- thortveitite-type yttrium disilicate: GGA-PBE mean atomic volume 13.3 Å³ per atom; vs experimental value: volume 12.91 Å³/atom (100 K, diffraction)